DFT results

We ran vdW-DF-cx on MoReS4 (R3m) and found that its cell volume per atom is 17 Å^3/atom.
When RuCrCN (R3m, no. 160) (under an applied pressure of 5 GPa) is calculated with CHGNet 0.3.0 (machine-learned potential) (remark: doubtful: it relaxed to a cell whose proportions differ from the given one's by over 8%), the cell volume per atom is 9 Å^3/atom.
We ran PBE on Pd$_{3}$NiSi$_{8}$ (Pmmm, no. 47) and found that its heat of formation is -0.2 eV per atom.
We ran SevenNet-0 (machine-learned potential) on ordered Sn$_{0.1}$Si$_{0.9}$ (I$\bar{4}$, no. 82) (lattice parameters set to GeSi$_{9}$ values) (remark: without LO-TO splitting) and found that its highest phonon wavenumber at q = 0 (without LO–TO splitting) is 435 1/cm.
When InGa$_{2}$N$_{3}$ (Cm, no. 8) (biaxial ε$_{∥}$ = -2%, (100) plane) is calculated with PBE, the a is 5.815 Å, the cell parameter along the b axis is 9.815 Å, the lattice constant c is 5.666 Å, the ρ is 6.428 g/cc, the average nearest-neighbor distance is 1.976 Å and the shortest bond length from Ga to its first coordination sphere is 1.919 Å.
We ran PBEsol on molybdenum monoarsenide (MoAs) (I4$_{1}$md, no. 109) (lattice parameters set to TaAs values) and found that its electronic DOS in a window of about ±0.2 eV centered on the Fermi energy is 0.775 states/eV per atom and its average Fermi velocity is 3.229 10⁵ m/s.
When lithium manganese(III) oxide (LiMnO$_{2}$) (Fddd, no. 70) (biaxial ε$_{∥}$ = -1.5%, (001) plane) is calculated with PBEsol, the harmonic mean of the directional hole effective masses is 2.047 m₀, the max. atomic spin moment m$_{s}$ is 3.411 μ_B, the strain energy is 3.910 meV atom⁻¹ and the average in-plane stress (σ$_{xx}$ + σ$_{yy}$)/2 (tensile > 0) is -4.520 GPa. When LiMnO2 (Pmmn) is measured, the ordered moment is 3.69 μB (for Mn, at 11 K, by neutron diffraction, on a powder).
We ran r2SCAN+rVV10 on Sn$_{4}$Si$_{4}$C$_{5}$Ge$_{3}$ (P3m1, no. 156) (biaxial ε$_{∥}$ = -1.2%, (0001) plane) and found that its electronic DOS in a window of about ±0.4 eV centered on the Fermi energy is 0.135 states/eV per atom.